First-principles data

Mg2Ga (No. 190), P = 4 GPa
functional: GGA-PBEsol
density: 3.581 g/cm³
change in volume: -7.024 %
expt.: Mg2Ga (P-62c) at ambient pressure: density = 3.25 g/cm³ (single crystal, X-ray density)

β-HgS (No. 216), -3.6% strain applied along the [111] axis
functional: GGA-PBEsol
calculated band gap: 0.00 eV
expt.: HgS (F-43m): optical gap = 0.54 eV (film, absorption edge from transmission and reflection)